{"formula": "Pd4Au3", "case": "(001) film, about 10 Å thick ({110} on the underlying cubic axes), with Ni for the outermost Pd", "xc": "r2SCAN", "theoretical band gap [eV]": 0.00}
{"formula": "Sr2O5I", "sg": "No. 5", "case": "(100) face, slab thickness = 9.1 Å", "xc": "vdW-DF-cx", "theoretical band gap [eV]": 0.00}
{"formula": "CdLi2SiSeS2Te", "sg": "No. 1", "xc": "HSE12", "theoretical band gap [eV]": 3.02}
{"formula": "Ru5Pt2", "sg": "Immm", "case": "(010) surface, 3.8 Å film", "xc": "vdW-DF", "theoretical band gap [eV]": 0.00}
{"formula": "intermetallic Ba6PdAg5", "sg": "No. 65", "xc": "N12", "theoretical band gap [eV]": 0.00}
{"formula": "intermetallic RhCoAl2", "sg": "No. 123", "xc": "vdW-DF-cx", "theoretical band gap [eV]": 0.00}
{"formula": "K2HOBr", "sg": "No. 11", "case": "(010) face, slab thickness = 6.3 Å", "xc": "HISS", "theoretical band gap [eV]": 5.04}
{"formula": "titanium chromium aluminum carbide (TiCrAlC)", "sg": "No. 187", "case": "(11-20) face, slab thickness = 5.8 Å", "xc": "PBEsol", "theoretical band gap [eV]": 0.00}
{"formula": "intermetallic HfPt2", "case": "slab cut parallel to the (101) plane, t_film ≈ 13 Å, surface ∥ parent {301}_tet, Ni replacing the outermost Pt", "xc": "HSE06", "theoretical band gap [eV]": 0.00}
{"formula": "ordered In0.5Al0.5P0.5Sb0.5", "sg": "No. 160", "xc": "HSEsol+SOC", "theoretical band gap [eV]": 0.00}
{"formula": "Mg3Ir2Ag", "sg": "P4/mmm", "case": "(110) surface, 6.7 Å film", "xc": "r2SCAN", "theoretical band gap [eV]": 0.00}
{"formula": "ruthenium rhodium telluride (RuRhTe4)", "sg": "No. 14", "xc": "r2SCAN+rVV10", "theoretical band gap [eV]": 0.00}
{"formula": "EuSnF7", "sg": "P21", "case": "(100) surface, 11.8 Å film", "xc": "HSE06", "theoretical band gap [eV]": 4.18}
{"formula": "intermetallic La2PtPd", "case": "slab cut parallel to the (11-20) plane, thickness ≈ 8 Å, indexed as {110} in the underlying cubic cell", "xc": "HSEsol", "theoretical band gap [eV]": 0.00}
{"formula": "NbC2", "sg": "P63/mmc", "xc": "HISS", "theoretical band gap [eV]": 0.00}
{"formula": "intermetallic LaRh2NiGa4", "sg": "No. 166", "case": "(10-10) face, slab thickness = 6.0 Å", "xc": "BEEF-vdW", "theoretical band gap [eV]": 0.00}
{"formula": "Sc3CuAl2", "sg": "P4/mmm", "case": "(101) surface, 12.3 Å film", "xc": "HSE06", "theoretical band gap [eV]": 0.00}
{"formula": "Sr4P2ClBr", "sg": "P2/m", "xc": "r2SCAN", "theoretical band gap [eV]": 1.80}
{"formula": "SrMgAl4", "sg": "P6/mmm", "case": "(10-10) surface, 16.1 Å film", "xc": "HSEsol", "theoretical band gap [eV]": 0.00}
{"formula": "InGaSSe", "sg": "Pmn21", "case": "(100) surface, 7.7 Å film", "xc": "SCAN", "theoretical band gap [eV]": 1.38}
{"formula": "W2Ga2Al7", "sg": "C2/m", "case": "(010) surface, 4.1 Å film", "xc": "HISS+SOC", "theoretical band gap [eV]": 0.00}
{"formula": "Li2O", "sg": "P42/mnm", "case": "(100) surface, 10.7 Å film", "experiment": "bulk Li2O (Fm-3m): band gap 8.0 eV", "xc": "HSE06", "theoretical band gap [eV]": 3.29}
{"formula": "intermetallic Zr6MoRh", "sg": "No. 139", "case": "(100) face, slab thickness = 9.3 Å", "xc": "PBEsol", "theoretical band gap [eV]": 0.00}
{"formula": "Li2HfZr3N6", "sg": "Cm", "xc": "GW (G0W0@PBEsol)", "theoretical band gap [eV]": 2.51}